Within r²SCAN, Rb-site Ba (BaRb) in orthorhombic PdRb2Se2 (Immm, no. 71) (sublattice concentration 1/16) is found to have a computed widest band gap in the vicinity of the Fermi level of 1.022 eV and a computed ε(lowest unoccupied) − ε(highest occupied) of 0.000 eV.
hexagonal AlNi5 (P-62m, no. 189) was studied in GGA-PBEsol, where its softest optical mode frequency at q = 0 (negative if unstable) equals 153.6 cm-1.
Cu4AlGa3Se2Te6 (P1) was studied in N12, where its computed bandgap energy equals 0.00 eV.
Within PET-OMAD-S (machine-learned potential), the rhombohedral Cu2Mg4Zn (0001) surface (R-3m, no. 166) (7.0 Å thick film) is found to have a surface formation energy of 0.82 J m-2.
orthorhombic Cl3CsK2 (Immm, no. 71) was studied in GGA-PBEsol, where its ΔHf equals -1.99 eV/atom.
A neutral Sb-on-Cu antisite in Ti5CuSb2 (C2/c) (32-atom cell) was studied in DFT-LDA, where its density of states N(E) averaged over approximately EF ± 0.4 eV equals 1.105 states/eV per atom.
Within r²SCAN, Ca3LaGe2 (Pmc21) is found to have a ΔHf of -0.69 eV/atom.
Within GGA-PBEsol, a neutral missing Fe atom (VFe) in rhombohedral CuFe3Sb12 (R-3, no. 148) (32-atom supercell, elemental reference states) is found to have a defect formation energy of 1.40 eV.
orthorhombic Bi3Mg8Pt2 (Cmmm, no. 65) was studied in HLE17, where its density of states N(E) averaged over approximately EF ± 0.4 eV equals 0.311 states/eV per atom.
Within r²SCAN, a neutral missing Ga atom (VGa) (site 3 of 3) in tetragonal Al3Ga4Sr2Zn (P-4m2, no. 115) (30-atom supercell, elemental reference states) is found to have a defect formation energy of 1.85 eV.
Within TM, Si-site Cu (CuSi) in hexagonal chromium disilicide (sublattice concentration 1/18) (remark: doubtful: the moment doesn't fit the electron count, so bands are partly filled on this k-mesh) is found to have a computed ε(lowest unoccupied) − ε(highest occupied) of 0.000 eV.
Within MACE-MPA-0 (machine-learned potential), a neutral missing P atom (Va_P) in tetragonal B2PV5 (I4/mcm, no. 140) (32-atom supercell, elemental reference states) is found to have a defect formation energy of 4.74 eV.
A 2D sheet of Ge4SSe3 was studied in GGA-PBEsol, where its EA equals 3.41 eV.
A neutral missing Pb atom (VPb) (site 2 of 2) in orthorhombic MgPb4S5 (Immm, no. 71) (30-atom supercell, elemental reference states) was studied in DFT-LDA (remark: doubtful: it includes the strain energy of another functional's geometry), where its defect formation energy equals 2.50 eV.
Ga-site Cd (CdGa) in cubic gallium nitride (sublattice concentration 1/16) was studied in HSE, where its computed widest band gap in the vicinity of the Fermi level equals 2.647 eV and its computed ε(lowest unoccupied) − ε(highest occupied) equals 0.000 eV. As measured, undoped GaN (zincblende, F-43m) has a band gap of 3.3 eV (low temperature).
Within PET-OMAD-S (machine-learned potential), a neutral Pt-on-Pd antisite in ScPtPd2 (P4/mmm) (32-atom cell, from the pure elements) is found to have a defect formation energy of -0.26 eV.
Within DFT-LDA, rhombohedral AgF6Pt (R-3, no. 148) is found to have a density of states N(E) averaged over approximately EF ± 0.4 eV of 0.640 states/eV per atom.
Within GGA-PBEsol, the tetragonal AuPtRhTi (1 0 0) surface (I-4m2, no. 119) (5.9 Å thick film) is found to have an E_vac − EF of 4.73 eV.
Within HSE, the (110) surface of Ni2Ge3O8 (C2/m) (14.6 Å film) is found to have an ionization potential (IP) of 7.73 eV.
Within PET-OMat-S+D3(BJ) (machine-learned potential), orthorhombic Mg2N4SiTi (Pmn21, no. 31) is found to have a Hill shear modulus of 73.19 GPa, a Hill-averaged Young's modulus of 190.4 GPa, an isotropic Poisson ratio (VRH) of 0.301, a longitudinal wave velocity of the polycrystalline aggregate of 8.850 km s⁻¹, an aggregate shear-wave velocity VS of 4.724 km s⁻¹ and a ΘD (elastic) of 697.5 K.
Within HISS, monoclinic HfS5Se3Sn3 (Pm, no. 6) is found to have a computed bandgap energy of 1.33 eV.
orthorhombic Bi2HfV3 (Cmcm, no. 63) was studied in r²SCAN (remark: doubtful), where its ΔHf equals -0.05 eV/atom.
The (10-10) surface of ScAg2InO4 (P-3m1) (11.2 Å film) was studied in HSE, where its computed Eg^dir equals 2.614 eV.
Within GGA-PBEsol, a neutral Li-on-Sb antisite defect (LiSb) in orthorhombic BiLi4Rb2Sb (Pmm2, no. 25) (32-atom supercell) is found to have an average outward displacement of the defect's nearest neighbors of 0.076 Å and a largest displacement of a host atom of 0.224 Å.
Within HSE, Au-site Zn (ZnAu) in tetragonal AuInPd2 (P4/mmm, no. 123) (sublattice concentration 1/8) is found to have a density of states N(E) averaged over approximately EF ± 0.4 eV of 0.195 states/eV per atom.
A neutral missing Ni atom (VNi) (14-fold site) in tetragonal Al5CoNi2Ru2 (P4mm, no. 99) (40-atom supercell) was studied in HSE, where its density of states N(E) averaged over approximately EF ± 0.4 eV equals 0.264 states/eV per atom.
monoclinic KLiO2Zn (C2/m, no. 12) was studied in GGA-PBEsol, where its computed widest band gap in the vicinity of the Fermi level equals 2.284 eV and its computed ε(lowest unoccupied) − ε(highest occupied) equals 2.284 eV.
Within r²SCAN, Pd-site Cd (CdPd) (next to 2 Mg, 4 Mn and 6 Pd) in monoclinic MgMn2Pd5 (C2/m, no. 12) (sublattice concentration 1/20) is found to have a substitutional energy of 0.56 eV.
Within optB88-vdW, the tetragonal Ca2MgSr2 (1 1 0) surface (I4/mmm, no. 139) (14.7 Å thick film) is found to have an E_vac − EF of 2.69 eV.
A neutral missing Nb atom (VNb) in tetragonal AlNb2 (I4/mcm, no. 140) (24-atom supercell) was studied in MS-B86bl, where its density of states N(E) averaged over approximately EF ± 0.4 eV equals 0.755 states/eV per atom.
monoclinic Co4FePd4 (C2/m, no. 12) was studied in HSE (remark: doubtful: it includes the strain energy of another functional's geometry), where its ΔHf equals -0.27 eV/atom.
Within GGA-PBEsol, YCuS2 (P3m1) is found to have a mean atomic volume of 19.5 Å³/atom. As measured, YCuS2 (Pnma) has a volume of 21.06 Å³/atom (diffraction).